First-principles data

Mg5PbAg12Ge6Se24 (space group P1, no. 1)
functional: HSEsol
V/N: 25 A^3/atom

Mg31SnTe24S8 (space group Cmm2)
functional: HSEsol
V/N: 30 A^3/atom

ZrIr (space group Cmcm)
functional: DFT-r2SCAN
V/N: 18 A^3/atom
observed: ZrIr (Pm-3m): volume 18.26 Å³/atom (diffraction)

PbZr2SnSe2S4 (space group Pmn21)
functional: r2SCAN+rVV10
V/N: 25 A^3/atom